Relaxed structures from a DFT study of Ru on Ga's site in GaN (P63mc)

They can include metastable forms and reference structures, such as a clean host or a free molecule. Learned potentials proposed many of the starting structures, and made any amorphous part.

A periodic cell (Ga35N36Ru, charge -2, atomic moments summing to 2.6 μB), relaxed in r2SCAN with forces of up to 0.29 eV/Å left:
72
Lattice="9.5516 0 0 4.7758 8.2719 0 0 0 10.3689" pbc="T T T"
N 4.773 4.593 1.948
N 9.55 7.35 1.946
N 3.194 1.832 1.963
N 6.364 1.835 1.955
N 7.952 4.597 1.958
N 11.146 4.606 1.964
N 6.367 7.342 1.958
N 12.732 7.349 1.955
N 9.536 1.822 2.156
Ga 1.575 0.927 2.575
Ga 4.778 0.917 2.581
Ga 7.963 0.919 2.595
Ga 3.176 3.67 2.578
Ga 6.367 3.668 2.58
Ga 9.553 3.652 2.569
Ga 4.77 6.436 2.581
Ga 7.96 6.432 2.584
Ga 11.144 6.435 2.582
N 4.781 0.914 4.54
N 3.188 3.678 4.534
N 6.364 3.676 4.534
N 9.554 3.704 4.55
N 4.774 6.431 4.535
N 7.968 6.439 4.536
N 11.142 6.442 4.54
N 1.618 0.907 4.552
N 7.937 0.906 4.564
Ga 9.554 1.839 5.136
Ga 3.191 1.837 5.181
Ga 6.366 1.838 5.193
Ga 4.777 4.596 5.184
Ga 7.958 4.601 5.174
Ga 11.146 4.602 5.179
Ga 6.371 7.35 5.178
Ga 9.555 7.355 5.199
Ga 12.734 7.353 5.194
N 3.195 1.843 7.118
N 6.355 1.841 7.131
N 9.547 1.834 7.087
N 4.77 4.592 7.131
N 7.933 4.6 7.105
N 11.155 4.6 7.115
N 6.36 7.327 7.11
N 12.732 7.339 7.133
N 9.548 7.349 7.151
Ga 1.591 0.91 7.762
Ga 4.771 0.924 7.809
Ga 7.965 0.922 7.793
Ga 3.174 3.67 7.776
Ga 6.366 3.674 7.778
Ga 9.544 3.681 7.755
Ga 4.773 6.433 7.779
Ga 7.948 6.425 7.798
Ga 11.145 6.424 7.809
N 1.806 0.76 9.622
N 9.518 3.968 9.607
N 7.897 0.885 9.684
N 3.2 3.685 9.72
N 6.362 3.682 9.729
N 4.777 6.429 9.73
N 7.954 6.435 9.738
N 4.796 0.938 9.75
N 11.171 6.442 9.75
Ru 9.761 1.981 10.304
Ga 9.556 7.355 10.346
Ga 3.156 1.835 10.366
Ga 6.412 1.829 10.358
Ga 4.774 4.596 10.358
Ga 7.952 4.607 10.366
Ga 11.126 4.572 10.367
Ga 6.372 7.346 10.367
Ga 12.748 7.398 10.359

A periodic cell (Ga35N36Ru, charge -3, net moment 2 μB), relaxed in HSE06 with forces of up to 0.12 eV/Å left:
72
Lattice="9.5516 0 0 4.7758 8.2719 0 0 0 10.3689" pbc="T T T"
Ru 9.617 1.806 0.598
N 3.238 1.843 1.943
N 6.344 1.839 1.933
N 4.785 4.596 1.945
N 7.951 4.62 1.939
N 11.17 4.623 1.943
N 9.559 7.349 1.946
N 12.726 7.319 1.942
N 6.393 7.308 1.953
Ga 1.611 0.913 2.504
Ga 7.924 0.895 2.547
Ga 4.786 0.917 2.579
N 9.519 1.859 2.639
Ga 3.184 3.671 2.566
Ga 6.385 3.669 2.565
Ga 9.559 3.724 2.558
Ga 4.782 6.442 2.57
Ga 7.969 6.429 2.584
Ga 11.151 6.43 2.583
N 1.673 0.883 4.542
N 4.785 0.913 4.538
N 3.195 3.682 4.527
N 6.378 3.677 4.527
N 4.782 6.434 4.53
N 7.973 6.437 4.541
N 11.146 6.439 4.543
N 7.887 0.874 4.564
N 9.564 3.773 4.568
Ga 9.556 1.841 4.954
Ga 3.198 1.835 5.174
Ga 6.365 1.834 5.188
Ga 4.786 4.597 5.169
Ga 7.968 4.608 5.19
Ga 11.155 4.609 5.191
Ga 12.733 7.349 5.189
Ga 6.383 7.357 5.174
Ga 9.56 7.355 5.19
N 9.55 1.837 6.999
N 3.201 1.849 7.113
N 6.349 1.847 7.125
N 4.779 4.594 7.121
N 7.945 4.604 7.127
N 11.163 4.602 7.128
N 6.368 7.332 7.112
N 12.737 7.329 7.125
N 9.554 7.35 7.144
Ga 1.563 0.935 7.736
Ga 7.989 0.934 7.746
Ga 4.772 0.925 7.803
Ga 9.553 3.637 7.754
Ga 3.186 3.674 7.774
Ga 6.371 3.674 7.776
Ga 4.78 6.434 7.774
Ga 7.953 6.433 7.805
Ga 11.151 6.427 7.811
N 1.671 0.879 9.609
N 7.902 0.889 9.626
N 9.553 3.743 9.637
N 4.776 0.938 9.743
N 3.201 3.686 9.718
N 6.367 3.683 9.721
N 4.781 6.425 9.718
N 7.95 6.434 9.744
N 11.163 6.427 9.75
Ga 3.115 1.834 10.347
Ga 6.43 1.825 10.334
Ga 11.106 4.542 10.344
Ga 8.006 4.558 10.338
Ga 9.556 7.356 10.345
Ga 12.768 7.422 10.343
Ga 4.783 4.598 10.357
Ga 6.34 7.425 10.352

A periodic cell (Ga35N36Ru, charge -2, net moment 3 μB), relaxed in HSE06 with forces of up to 0.16 eV/Å left:
72
Lattice="9.5516 0 0 4.7758 8.2719 0 0 0 10.3689" pbc="T T T"
Ru 9.722 1.776 0.182
N 4.775 4.597 1.948
N 9.55 7.353 1.946
N 3.192 1.839 1.952
N 6.358 1.837 1.952
N 7.955 4.604 1.953
N 11.142 4.602 1.959
N 6.369 7.345 1.952
N 12.729 7.352 1.956
N 9.503 1.861 2.311
Ga 1.57 0.933 2.558
Ga 4.773 0.921 2.576
Ga 7.935 0.913 2.619
Ga 3.177 3.675 2.573
Ga 6.373 3.673 2.576
Ga 9.545 3.697 2.616
Ga 4.772 6.442 2.574
Ga 7.957 6.437 2.576
Ga 11.143 6.435 2.579
N 4.781 0.919 4.535
N 3.19 3.686 4.53
N 6.371 3.681 4.535
N 4.776 6.436 4.531
N 7.968 6.44 4.533
N 11.144 6.441 4.54
N 1.622 0.91 4.56
N 7.928 0.904 4.589
N 9.556 3.723 4.587
Ga 9.555 1.844 5.13
Ga 3.193 1.843 5.17
Ga 6.361 1.842 5.194
Ga 4.78 4.6 5.176
Ga 7.959 4.609 5.191
Ga 11.152 4.609 5.193
Ga 12.734 7.35 5.194
Ga 6.374 7.354 5.169
Ga 9.555 7.358 5.188
N 6.356 1.847 7.129
N 9.553 1.836 7.099
N 3.205 1.852 7.106
N 4.778 4.594 7.127
N 7.944 4.6 7.126
N 11.159 4.602 7.13
N 6.366 7.326 7.104
N 12.737 7.337 7.131
N 9.552 7.352 7.143
Ga 1.602 0.912 7.731
Ga 4.775 0.926 7.798
Ga 7.965 0.922 7.783
Ga 3.185 3.675 7.774
Ga 6.37 3.675 7.782
Ga 9.551 3.671 7.778
Ga 4.778 6.434 7.773
Ga 7.954 6.43 7.797
Ga 11.149 6.43 7.805
N 1.809 0.793 9.586
N 4.796 0.932 9.741
N 7.866 0.866 9.664
N 3.2 3.685 9.721
N 6.37 3.681 9.731
N 9.553 3.818 9.655
N 4.781 6.425 9.721
N 7.966 6.42 9.737
N 11.164 6.43 9.747
Ga 3.17 1.835 10.349
Ga 6.37 7.368 10.348
Ga 9.559 7.354 10.345
Ga 6.407 1.827 10.351
Ga 4.782 4.597 10.358
Ga 7.99 4.58 10.352
Ga 11.122 4.569 10.356
Ga 12.753 7.394 10.354

A periodic cell (Ga35N36Ru, charge -1), relaxed in HSE06 with forces of up to 0.18 eV/Å left:
72
Lattice="9.5516 0 0 4.7758 8.2719 0 0 0 10.3689" pbc="T T T"
Ga 3.244 1.865 0.02
Ga 6.414 1.861 0.016
Ga 4.763 4.606 0.003
Ga 7.966 4.563 0.017
Ga 11.108 4.572 0
Ga 6.37 7.287 0.028
Ga 12.75 7.406 0
N 9.515 1.864 1.943
N 3.19 1.846 1.973
N 6.347 1.854 1.97
N 4.76 4.605 1.961
N 7.936 4.605 1.972
N 11.133 4.604 1.958
N 6.365 7.34 1.979
N 9.545 7.358 1.956
N 12.724 7.36 1.956
Ga 1.549 0.943 2.537
Ga 4.774 0.921 2.599
Ga 7.96 0.942 2.561
Ga 3.167 3.687 2.596
Ga 6.353 3.685 2.605
Ga 9.533 3.67 2.565
Ga 4.757 6.443 2.597
Ga 7.96 6.434 2.601
Ga 11.138 6.439 2.589
N 1.593 0.926 4.527
N 7.95 0.927 4.533
N 3.178 3.692 4.548
N 9.547 3.694 4.536
N 4.764 6.44 4.548
N 4.781 0.921 4.551
N 6.36 3.689 4.558
N 7.966 6.439 4.551
N 11.14 6.444 4.552
Ga 3.186 1.848 5.162
Ga 6.37 1.846 5.193
Ga 9.545 1.851 5.153
Ga 4.769 4.605 5.196
Ga 7.96 4.601 5.197
Ga 11.132 4.604 5.191
Ga 6.366 7.356 5.16
Ga 9.55 7.361 5.202
Ga 12.729 7.372 5.19
N 6.364 1.845 7.143
N 9.543 1.845 7.101
N 3.197 1.855 7.107
N 4.764 4.6 7.143
N 7.952 4.596 7.145
N 11.128 4.599 7.146
N 6.358 7.33 7.104
N 12.725 7.367 7.146
N 9.541 7.358 7.155
Ga 1.605 0.909 7.69
Ga 4.771 0.929 7.796
Ga 7.966 0.94 7.812
Ga 3.169 3.679 7.779
Ga 6.36 3.682 7.79
Ga 9.538 3.664 7.819
Ga 4.765 6.442 7.778
Ga 7.947 6.436 7.801
Ga 11.138 6.438 7.798
N 1.918 0.71 9.577
N 4.831 0.938 9.748
N 3.184 3.692 9.732
N 6.349 3.694 9.741
N 4.764 6.428 9.73
N 7.975 6.391 9.748
N 11.155 6.438 9.746
N 7.979 0.973 9.756
N 9.518 3.671 9.756
Ru 9.914 1.646 10.228
Ga 9.549 7.358 10.362

A periodic cell (Ga35N36Ru, charge -1), relaxed in HSE06 with forces of up to 0.22 eV/Å left:
72
Lattice="9.5516 0 0 4.7758 8.2719 0 0 0 10.3689" pbc="T T T"
Ga 6.385 1.856 0.014
Ga 6.383 7.347 0
Ga 12.754 7.376 0.014
N 9.546 7.352 1.95
N 3.172 1.837 1.951
N 6.348 1.841 1.969
N 4.769 4.596 1.95
N 7.948 4.598 1.959
N 11.132 4.592 1.955
N 6.367 7.345 1.96
N 12.724 7.346 1.97
N 9.503 1.833 2.066
Ga 1.561 0.921 2.58
Ga 4.763 0.916 2.589
Ga 7.938 0.914 2.61
Ga 3.173 3.678 2.577
Ga 6.362 3.678 2.59
Ga 9.535 3.667 2.586
Ga 4.769 6.436 2.586
Ga 7.958 6.432 2.587
Ga 11.134 6.428 2.588
N 4.779 0.919 4.543
N 3.187 3.686 4.532
N 6.366 3.682 4.545
N 4.773 6.439 4.542
N 7.967 6.438 4.541
N 11.144 6.439 4.546
N 1.598 0.921 4.552
N 7.947 0.916 4.574
N 9.553 3.689 4.557
Ga 3.19 1.848 5.164
Ga 6.365 1.844 5.192
Ga 9.549 1.843 5.181
Ga 4.776 4.602 5.182
Ga 7.96 4.601 5.184
Ga 11.145 4.601 5.183
Ga 6.372 7.351 5.171
Ga 9.554 7.356 5.191
Ga 12.733 7.355 5.195
N 6.368 1.846 7.138
N 9.558 1.839 7.142
N 3.208 1.853 7.105
N 4.777 4.601 7.134
N 7.952 4.598 7.126
N 11.155 4.603 7.127
N 6.373 7.338 7.113
N 9.552 7.355 7.145
N 12.737 7.356 7.144
Ga 1.627 0.912 7.729
Ga 4.781 0.927 7.785
Ga 7.961 0.928 7.798
Ga 3.185 3.68 7.771
Ga 6.37 3.682 7.782
Ga 9.554 3.691 7.79
Ga 4.78 6.441 7.776
Ga 7.959 6.429 7.793
Ga 11.149 6.433 7.793
N 1.822 0.802 9.618
N 4.813 0.929 9.735
N 7.897 0.903 9.737
N 3.196 3.688 9.724
N 6.369 3.689 9.733
N 9.555 3.804 9.684
N 4.784 6.438 9.725
N 7.973 6.421 9.737
N 11.167 6.446 9.739
Ru 9.688 1.686 10.353
Ga 3.228 1.849 10.359
Ga 4.78 4.608 10.362
Ga 7.983 4.587 10.364
Ga 11.133 4.598 10.36
Ga 9.559 7.353 10.355

A periodic cell (Ga35N36Ru, charge -1, net moment 2 μB), relaxed in HSE06 with forces of up to 0.15 eV/Å left:
72
Lattice="9.5516 0 0 4.7758 8.2719 0 0 0 10.3689" pbc="T T T"
Ru 9.645 1.723 0.036
Ga 6.395 1.844 0.008
Ga 12.754 7.365 0.011
N 3.162 1.836 1.942
N 9.546 7.353 1.947
N 6.351 1.837 1.964
N 4.771 4.595 1.95
N 7.949 4.6 1.956
N 11.131 4.592 1.953
N 12.723 7.345 1.967
N 6.363 7.352 1.953
N 9.491 1.842 2.121
Ga 1.557 0.921 2.59
Ga 4.759 0.919 2.581
Ga 7.931 0.908 2.624
Ga 3.172 3.676 2.575
Ga 6.365 3.675 2.587
Ga 9.533 3.678 2.602
Ga 4.77 6.436 2.584
Ga 7.955 6.435 2.581
Ga 11.134 6.428 2.587
N 4.777 0.921 4.537
N 3.189 3.685 4.53
N 6.369 3.68 4.544
N 4.774 6.437 4.54
N 7.965 6.439 4.537
N 11.143 6.439 4.545
N 1.599 0.92 4.558
N 7.942 0.912 4.583
N 9.553 3.695 4.566
Ga 3.191 1.848 5.168
Ga 6.362 1.843 5.194
Ga 9.547 1.845 5.176
Ga 4.779 4.6 5.181
Ga 7.96 4.604 5.187
Ga 11.148 4.602 5.183
Ga 6.371 7.351 5.173
Ga 9.552 7.357 5.186
Ga 12.733 7.351 5.196
N 6.371 1.842 7.141
N 9.559 1.841 7.135
N 3.209 1.854 7.107
N 4.782 4.597 7.134
N 7.955 4.599 7.127
N 11.161 4.603 7.124
N 6.371 7.336 7.113
N 9.554 7.354 7.14
N 12.74 7.351 7.142
Ga 1.622 0.914 7.727
Ga 4.782 0.924 7.782
Ga 7.969 0.924 7.792
Ga 3.189 3.68 7.772
Ga 6.375 3.678 7.781
Ga 9.56 3.689 7.786
Ga 4.781 6.437 7.776
Ga 7.96 6.431 7.79
Ga 11.151 6.433 7.789
N 1.779 0.824 9.613
N 4.813 0.926 9.732
N 7.914 0.886 9.732
N 3.201 3.685 9.726
N 6.381 3.682 9.733
N 9.57 3.807 9.677
N 4.789 6.433 9.727
N 7.972 6.425 9.733
N 11.168 6.447 9.735
Ga 3.219 1.838 10.344
Ga 4.79 4.6 10.362
Ga 7.994 4.588 10.36
Ga 11.139 4.604 10.355
Ga 6.384 7.358 10.357
Ga 9.56 7.35 10.353

A periodic cell (Ga35N36Ru, charge +3, net moment 2 μB), relaxed in DD-RSH-CAM:
72
Lattice="9.5516 0 0 4.7758 8.2719 0 0 0 10.3689" pbc="T T T"
Ga 3.254 1.89 0.033
Ga 6.31 1.887 0.032
Ga 4.785 4.6 0.008
Ga 7.895 4.634 0.032
Ga 11.225 4.628 0.032
Ga 6.371 7.274 0.032
Ga 12.749 7.275 0.032
Ga 9.558 7.355 0.02
N 9.554 1.836 1.816
N 3.191 1.842 1.955
N 6.366 1.843 1.955
N 4.779 4.594 1.954
N 7.958 4.596 1.953
N 11.153 4.593 1.954
N 6.37 7.345 1.953
N 12.741 7.343 1.954
N 9.555 7.351 1.959
Ga 1.673 0.873 2.612
Ga 4.779 0.907 2.612
Ga 7.883 0.872 2.614
Ga 3.198 3.682 2.617
Ga 6.361 3.683 2.617
Ga 9.555 3.764 2.612
Ga 4.78 6.42 2.616
Ga 7.974 6.439 2.613
Ga 11.137 6.437 2.612
N 1.595 0.924 4.534
N 7.97 0.923 4.535
N 9.559 3.675 4.535
N 4.784 0.922 4.552
N 3.194 3.681 4.555
N 6.375 3.681 4.555
N 4.785 6.436 4.554
N 7.968 6.437 4.553
N 11.152 6.436 4.552
Ga 3.2 1.849 5.177
Ga 6.366 1.849 5.178
Ga 9.558 1.84 5.151
Ga 4.784 4.599 5.191
Ga 7.957 4.603 5.18
Ga 11.162 4.602 5.178
Ga 6.374 7.344 5.179
Ga 12.745 7.343 5.177
Ga 9.56 7.356 5.187
N 3.186 1.837 7.145
N 6.369 1.838 7.146
N 9.552 1.834 7.126
N 4.779 4.594 7.144
N 7.964 4.594 7.15
N 11.146 4.593 7.146
N 12.738 7.349 7.145
N 6.372 7.353 7.149
N 9.555 7.351 7.141
Ga 1.6 0.917 7.67
Ga 7.955 0.913 7.67
Ga 9.556 3.678 7.67
Ga 4.778 0.91 7.756
Ga 3.193 3.679 7.762
Ga 6.366 3.679 7.763
Ga 4.78 6.426 7.762
Ga 7.971 6.437 7.76
Ga 11.139 6.436 7.757
N 4.781 0.916 9.726
N 3.196 3.682 9.724
N 6.377 3.68 9.725
N 4.785 6.438 9.725
N 7.974 6.44 9.726
N 11.144 6.436 9.726
N 1.529 0.976 9.762
N 8.025 0.958 9.761
N 9.569 3.589 9.76
Ru 9.551 1.835 10.338

A periodic cell (Ga35N36Ru, charge +2, net moment 1 μB), relaxed in DD-RSH-CAM:
72
Lattice="9.5516 0 0 4.7758 8.2719 0 0 0 10.3689" pbc="T T T"
Ga 3.237 1.881 0.031
Ga 6.323 1.883 0.028
Ga 4.793 4.605 0.005
Ga 7.93 4.627 0.02
Ga 11.206 4.617 0.029
Ga 6.382 7.307 0.02
Ga 12.75 7.29 0.027
Ga 9.565 7.359 0.014
N 9.557 1.838 1.862
N 7.964 4.599 1.949
N 6.377 7.349 1.949
N 3.192 1.843 1.962
N 6.368 1.845 1.958
N 4.784 4.597 1.953
N 11.154 4.594 1.96
N 12.743 7.345 1.957
N 9.561 7.355 1.957
Ga 1.634 0.895 2.595
Ga 4.78 0.914 2.608
Ga 7.918 0.891 2.602
Ga 3.199 3.683 2.611
Ga 6.369 3.685 2.607
Ga 9.554 3.719 2.595
Ga 4.786 6.427 2.607
Ga 7.976 6.439 2.603
Ga 11.143 6.435 2.608
N 1.598 0.927 4.535
N 7.975 0.926 4.537
N 9.563 3.676 4.536
N 7.973 6.44 4.548
N 4.788 0.925 4.552
N 3.198 3.684 4.553
N 6.38 3.684 4.551
N 4.79 6.439 4.551
N 11.156 6.439 4.552
Ga 3.199 1.849 5.175
Ga 6.373 1.85 5.177
Ga 9.563 1.843 5.165
Ga 4.788 4.601 5.188
Ga 7.967 4.604 5.177
Ga 11.161 4.601 5.176
Ga 12.749 7.349 5.176
Ga 6.38 7.352 5.176
Ga 9.564 7.359 5.185
N 3.19 1.84 7.139
N 6.374 1.84 7.144
N 9.554 1.835 7.14
N 4.783 4.597 7.142
N 7.968 4.598 7.141
N 11.151 4.595 7.14
N 6.376 7.354 7.14
N 9.56 7.355 7.14
N 12.743 7.352 7.143
Ga 1.606 0.917 7.705
Ga 7.955 0.913 7.7
Ga 9.559 3.684 7.707
Ga 4.78 0.917 7.761
Ga 3.195 3.68 7.768
Ga 6.373 3.683 7.765
Ga 4.786 6.431 7.765
Ga 7.973 6.438 7.759
Ga 11.146 6.434 7.761
N 4.784 0.922 9.727
N 1.574 0.977 9.733
N 9.591 3.628 9.73
N 3.204 3.688 9.729
N 6.386 3.687 9.726
N 4.795 6.444 9.726
N 7.98 6.443 9.722
N 11.15 6.436 9.727
N 7.986 0.935 9.771
Ru 9.54 1.827 10.312

A periodic cell (Ga35N36Ru, charge +1), relaxed in DD-RSH-CAM:
72
Lattice="9.5516 0 0 4.7758 8.2719 0 0 0 10.3689" pbc="T T T"
Ga 3.214 1.862 0.013
Ga 6.341 1.861 0.014
Ga 7.94 4.619 0.011
Ga 11.178 4.611 0.013
Ga 6.378 7.324 0.011
Ga 12.739 7.319 0.014
Ga 9.556 7.357 0.003
N 9.553 1.838 1.913
N 4.778 4.596 1.949
N 3.188 1.841 1.954
N 6.367 1.841 1.954
N 7.96 4.598 1.952
N 11.148 4.596 1.954
N 12.737 7.349 1.954
N 6.371 7.35 1.952
N 9.554 7.354 1.951
Ga 1.609 0.911 2.589
Ga 4.778 0.916 2.596
Ga 7.945 0.911 2.59
Ga 3.191 3.68 2.596
Ga 6.367 3.681 2.596
Ga 9.554 3.695 2.589
Ga 4.779 6.43 2.595
Ga 7.967 6.437 2.596
Ga 11.142 6.436 2.596
N 1.595 0.926 4.54
N 4.783 0.924 4.544
N 7.97 0.926 4.54
N 3.193 3.683 4.545
N 6.375 3.683 4.545
N 9.558 3.677 4.54
N 4.784 6.438 4.544
N 7.968 6.439 4.545
N 11.15 6.439 4.544
Ga 3.193 1.846 5.172
Ga 6.371 1.847 5.173
Ga 9.558 1.843 5.176
Ga 4.783 4.601 5.182
Ga 7.963 4.602 5.175
Ga 11.154 4.601 5.173
Ga 6.374 7.354 5.174
Ga 9.559 7.358 5.18
Ga 12.743 7.353 5.172
N 3.187 1.841 7.131
N 6.366 1.841 7.132
N 4.779 4.596 7.137
N 7.961 4.597 7.135
N 11.147 4.596 7.132
N 12.737 7.349 7.131
N 6.37 7.352 7.134
N 9.554 7.354 7.136
N 9.552 1.837 7.15
Ga 1.606 0.915 7.734
Ga 7.948 0.912 7.728
Ga 9.555 3.689 7.735
Ga 4.777 0.92 7.76
Ga 3.188 3.679 7.766
Ga 6.369 3.679 7.767
Ga 4.779 6.433 7.766
Ga 7.964 6.436 7.763
Ga 11.144 6.434 7.761
N 1.6 0.925 9.726
N 4.779 0.921 9.723
N 7.955 0.917 9.725
N 3.193 3.683 9.725
N 6.377 3.682 9.726
N 9.56 3.682 9.726
N 4.784 6.441 9.726
N 7.97 6.44 9.721
N 11.146 6.436 9.723
Ru 9.545 1.834 10.302
Ga 4.784 4.601 10.367

A periodic cell (Ga35N36Ru, charge -1, net moment 4 μB), relaxed in DD-RSH-CAM with forces of up to 0.19 eV/Å left:
72
Lattice="9.5516 0 0 4.7758 8.2719 0 0 0 10.3689" pbc="T T T"
Ru 9.653 1.791 0.097
N 4.774 4.597 1.949
N 6.366 7.359 1.949
N 9.55 7.353 1.947
N 3.176 1.835 1.951
N 6.362 1.837 1.953
N 7.957 4.598 1.952
N 11.137 4.597 1.958
N 12.729 7.354 1.957
N 9.529 1.845 2.204
Ga 1.591 0.919 2.62
Ga 4.773 0.92 2.579
Ga 7.935 0.913 2.631
Ga 3.178 3.677 2.576
Ga 6.37 3.676 2.579
Ga 9.543 3.696 2.627
Ga 4.773 6.44 2.577
Ga 7.958 6.435 2.577
Ga 11.142 6.434 2.584
N 4.781 0.921 4.536
N 3.19 3.683 4.533
N 6.371 3.682 4.536
N 4.78 6.438 4.534
N 7.967 6.439 4.534
N 11.146 6.439 4.543
N 1.616 0.913 4.578
N 7.944 0.912 4.584
N 9.557 3.705 4.581
Ga 3.199 1.847 5.18
Ga 6.363 1.845 5.188
Ga 9.555 1.844 5.166
Ga 4.781 4.6 5.176
Ga 7.958 4.606 5.185
Ga 11.154 4.606 5.189
Ga 6.375 7.346 5.179
Ga 12.737 7.349 5.19
Ga 9.555 7.357 5.182
N 3.205 1.849 7.118
N 6.36 1.845 7.128
N 9.553 1.835 7.127
N 4.778 4.595 7.131
N 7.948 4.599 7.125
N 11.157 4.599 7.13
N 6.369 7.33 7.117
N 12.738 7.34 7.131
N 9.553 7.352 7.139
Ga 1.612 0.909 7.729
Ga 4.781 0.922 7.785
Ga 7.955 0.917 7.776
Ga 3.187 3.678 7.774
Ga 6.37 3.676 7.775
Ga 9.551 3.682 7.77
Ga 4.777 6.433 7.773
Ga 7.96 6.429 7.784
Ga 11.149 6.431 7.788
N 1.763 0.832 9.621
N 4.792 0.925 9.733
N 7.854 0.85 9.677
N 3.198 3.68 9.729
N 6.375 3.681 9.729
N 9.567 3.817 9.666
N 4.787 6.434 9.727
N 7.969 6.427 9.731
N 11.156 6.433 9.736
Ga 6.389 7.351 10.349
Ga 3.204 1.833 10.352
Ga 6.387 1.832 10.353
Ga 4.785 4.599 10.36
Ga 7.984 4.59 10.351
Ga 11.139 4.6 10.357
Ga 9.559 7.352 10.351
Ga 12.735 7.362 10.357

A periodic cell (Ga35N36Ru, charge -2, net moment 3 μB), relaxed in DD-RSH-CAM with forces of up to 0.22 eV/Å left:
72
Lattice="9.5516 0 0 4.7758 8.2719 0 0 0 10.3689" pbc="T T T"
Ru 9.698 1.785 0.172
N 4.775 4.596 1.949
N 9.55 7.353 1.947
N 3.188 1.838 1.95
N 6.361 1.837 1.952
N 7.956 4.602 1.953
N 11.141 4.602 1.959
N 6.368 7.348 1.951
N 12.729 7.352 1.956
N 9.515 1.855 2.335
Ga 1.576 0.929 2.574
Ga 4.774 0.922 2.574
Ga 7.939 0.914 2.622
Ga 3.177 3.675 2.571
Ga 6.374 3.673 2.574
Ga 9.546 3.695 2.619
Ga 4.773 6.442 2.572
Ga 7.957 6.436 2.574
Ga 11.143 6.435 2.578
N 4.78 0.919 4.535
N 3.19 3.685 4.53
N 6.371 3.681 4.535
N 4.777 6.436 4.531
N 7.968 6.44 4.533
N 11.144 6.441 4.541
N 1.625 0.908 4.57
N 7.929 0.903 4.592
N 9.557 3.724 4.59
Ga 9.556 1.844 5.129
Ga 3.195 1.843 5.174
Ga 6.361 1.841 5.192
Ga 4.78 4.6 5.174
Ga 7.959 4.609 5.189
Ga 11.152 4.608 5.192
Ga 12.734 7.349 5.192
Ga 6.375 7.352 5.173
Ga 9.554 7.358 5.186
N 6.354 1.848 7.127
N 9.552 1.836 7.103
N 3.205 1.852 7.109
N 4.778 4.593 7.128
N 7.942 4.6 7.124
N 11.161 4.602 7.129
N 6.365 7.326 7.108
N 12.737 7.334 7.129
N 9.551 7.352 7.143
Ga 1.603 0.912 7.736
Ga 4.775 0.926 7.798
Ga 7.962 0.92 7.779
Ga 3.186 3.675 7.773
Ga 6.37 3.675 7.779
Ga 9.551 3.675 7.775
Ga 4.777 6.433 7.772
Ga 7.953 6.43 7.796
Ga 11.149 6.43 7.803
N 1.818 0.789 9.591
N 9.556 3.841 9.648
N 4.796 0.932 9.742
N 7.847 0.853 9.656
N 3.198 3.684 9.723
N 6.371 3.681 9.73
N 4.782 6.427 9.723
N 7.966 6.421 9.738
N 11.163 6.431 9.746
Ga 3.176 1.831 10.345
Ga 6.403 1.826 10.348
Ga 7.99 4.583 10.349
Ga 6.376 7.366 10.345
Ga 9.558 7.354 10.344
Ga 4.782 4.597 10.356
Ga 11.124 4.577 10.353
Ga 12.747 7.389 10.351

A periodic cell (Ga35N36Ru, net moment 1 μB), relaxed in DD-RSH-CAM:
72
Lattice="9.5516 0 0 4.7758 8.2719 0 0 0 10.3689" pbc="T T T"
Ga 3.205 1.824 0
Ga 6.381 1.849 0.001
Ga 7.933 4.63 0.015
Ga 11.148 4.629 0.006
Ga 6.377 7.316 0.012
Ga 12.754 7.352 0.002
N 9.563 1.851 1.938
N 4.772 4.591 1.947
N 9.555 7.354 1.945
N 3.188 1.835 1.952
N 6.371 1.839 1.951
N 7.951 4.604 1.963
N 11.145 4.602 1.956
N 6.367 7.344 1.962
N 12.74 7.354 1.952
Ga 1.592 0.916 2.58
Ga 4.781 0.917 2.587
Ga 7.971 0.926 2.574
Ga 3.182 3.675 2.587
Ga 6.364 3.677 2.59
Ga 9.549 3.683 2.584
Ga 4.774 6.428 2.59
Ga 7.966 6.44 2.595
Ga 11.146 6.441 2.59
N 1.592 0.925 4.546
N 4.785 0.923 4.54
N 7.977 0.93 4.542
N 3.188 3.68 4.54
N 6.369 3.682 4.541
N 9.556 3.679 4.549
N 4.781 6.432 4.54
N 7.969 6.442 4.543
N 11.15 6.443 4.542
Ga 3.191 1.841 5.172
Ga 6.376 1.843 5.171
Ga 9.561 1.847 5.201
Ga 4.778 4.597 5.182
Ga 7.959 4.603 5.173
Ga 11.15 4.604 5.174
Ga 6.371 7.352 5.171
Ga 9.558 7.359 5.182
Ga 12.744 7.359 5.17
N 3.19 1.835 7.125
N 6.369 1.839 7.125
N 4.769 4.589 7.137
N 7.946 4.601 7.122
N 11.148 4.602 7.127
N 6.365 7.338 7.12
N 12.739 7.349 7.123
N 9.553 7.353 7.136
N 9.562 1.846 7.188
Ga 1.62 0.891 7.765
Ga 4.781 0.921 7.77
Ga 7.95 0.909 7.758
Ga 3.176 3.67 7.772
Ga 6.366 3.675 7.77
Ga 9.544 3.72 7.766
Ga 4.775 6.428 7.77
Ga 7.959 6.434 7.775
Ga 11.149 6.438 7.771
N 1.675 0.822 9.71
N 4.799 0.924 9.725
N 7.95 0.902 9.715
N 3.168 3.667 9.729
N 6.367 3.682 9.726
N 9.518 3.821 9.713
N 4.781 6.421 9.725
N 7.966 6.441 9.723
N 11.161 6.454 9.725
Ru 9.595 1.876 10.268
Ga 4.766 4.585 10.361
Ga 9.555 7.355 10.358
